First-principles data

Calculations on ZnCaSrN2 in I4mm, no. 107 with rev-vdW-DF2 yield a volume of 17.8 Å³ per atom.
With PBE0, we obtain for chalcopyrite-type SnZnP2 a calculated band gap of 2.29 eV. Experiment gives SnZnP2 (I-42d) a band gap of 1.66 eV (chalcopyrite, at Γ).
Calculations on ε-Ti2N in P42/mnm, no. 136 with MACE-MPA-0 (machine-learned potential) yield a volume of 12.3 Å³ per atom. Experimentally, Ti2N (P42/mnm) has a volume of 12.37 Å³/atom (diffraction).
Calculations on ordered Sn0.125Ge0.25Si0.625 in P-42m, no. 111 (under uniaxial strain of +2% in the [001] direction) with SG4 (remark: doubtful: the gap is so narrow that the bands may be crossed or inverted) yield a calculated smallest direct gap of 0.035 eV.
With DFT-PBEsol, we obtain for LaCuSrSe3 in P21/m, no. 11 a lowest optical phonon at the zone centre (negative if imaginary) of 40.15 cm⁻¹.
Calculations on In2Ir2B in Immm, no. 71 (under 4.5 GPa pressure) with DFT-r2SCAN yield a volume of 15.5 Å³ per atom.
With DFT (LDA), we obtain for BaCaCdO3 in Cmcm a calculated band gap of 1.92 eV.
With PET-OMat-S (machine-learned potential), we obtain for Ag2SiSe3 in C2/c, no. 15 a lowest optical phonon at the zone centre (negative if imaginary) of -36.44 cm⁻¹.
With GAM, we obtain for ZrNi2Si2 in I4/mmm (-1.5% biaxial strain in the (110) plane) a density of states within about 0.2 eV of the Fermi level of 0.581 states/eV per atom, an energy relative to the unstrained cell of 9.548 meV/atom and a mean in-plane stress, positive in tension of -7.549 GPa.
With DFT-PBEsol, we obtain for BaMgAlSn2 in I-4m2 (+1.5% shear strain between [001] and [100]) (remark: without LO-TO splitting) a top optical phonon of 238 cm⁻¹.
With DFT-r2SCAN, we obtain for ordered AlP0.6As0.4 in Cm, no. 8 a lattice constant a of 13.03 Å, a lattice constant b of 3.930 Å, a lattice constant c of 9.626 Å, a density of 2.924 g/cm³, a mean distance to the nearest neighbour of 2.389 Å and a β of the conventional cell of 119.5 °.
With SCAN+rVV10, we obtain for AlGa3SbAs3 in P3m1, no. 156 a calculated band gap of 0.00 eV.
With DFT-PBEsol, we obtain for NaKS in P63/mmc, no. 194 an elastic Debye temperature of 299.6 K.
Calculations on Rb2TeO2F4 in I4/m, no. 87 (under uniaxial strain of -2.4% in the [001] direction) with r2SCAN+D3(BJ) yield a static permittivity of 5.0.
Calculations on AlGa2AgLa in Imm2, no. 44 with SevenNet-l3i5 (machine-learned potential) yield an energy of formation of -0.51 eV per atom.
With DFT-HSE06, we obtain for Sc3Ni2Zn in P4/mmm (-1.2% biaxial strain in the (100) plane) a calculated band gap of 0.00 eV.